DFT results

When C2H6Br5SeTa (Cmc21, no. 36) (external pressure of 4 GPa) is calculated with HSE06+D3(BJ), the calculated band gap is 2.61 eV.
We ran AM05 on Al4AgCu3O8 (R-3m, no. 166) and found that its calculated band gap is 1.80 eV.
When FeCs2BrF6 (I4/mmm, no. 139) (+1.2% [110] uniaxial strain) is calculated with rMS-RPBEl, the calculated band gap is 0.46 eV.
We ran SG4 on Hf3S5Te (P31m) and found that its calculated band gap is 0.73 eV.
We ran DFT (LDA) on C5H16N2O10P2 (P-1, no. 2) (external pressure of 1 GPa) and found that its calculated band gap is 4.34 eV.
When Fe3GaBa2O8 (P3, no. 143) is calculated with HISS (remark: not the ground state), the calculated band gap is 4.04 eV.
When IrSr2 (C2/m, no. 12) is calculated with DFT (LDA), the calculated band gap is 0.00 eV.
We ran BEEF-vdW on ordered Mg0.375Hg0.25Zn0.375S (P3m1, no. 156) and found that its calculated band gap is 1.18 eV.
We ran PBEsol+DMFT on V2FeCo (P4/mmm) and found that its calculated band gap is 0.00 eV.
When CS2 (Pnma, no. 62) is calculated with r2SCAN+D3(BJ), the calculated band gap is 3.09 eV.
When Sc5GeSeS4 (C2/m, no. 12) is calculated with r2SCAN+SOC, the calculated band gap is 0.00 eV.
We ran DFT-HSE06 on alpha-PbO2-type SnO2 (Pbcn, no. 60) and found that its calculated band gap is 3.20 eV. In the lab, SnO2 (Pbcn) shows a band gap of 3.74 eV (film, optical transmission).
When ZnN6 (P21/c, no. 14) is calculated with HSE06+D3(BJ), the calculated band gap is 4.82 eV.
We ran PBEsol0 on ferroelectric TaLiO3 (R3c, no. 161) (shear strain of +1.12% between the [0001] and [11-20] directions) and found that its calculated band gap is 5.97 eV. In the lab, unstrained TaLiO3 (R3c) shows a band gap of 4.5 eV (UV absorption edge).
We ran HISS on Pt6FeW (P4/mmm, no. 123) and found that its calculated band gap is 0.00 eV.
We ran DD-r2SCANH on AgLi3H4Se4 (P2, no. 3) (with the lattice vectors of NaLi3H4Se4) and found that its calculated band gap is 4.43 eV.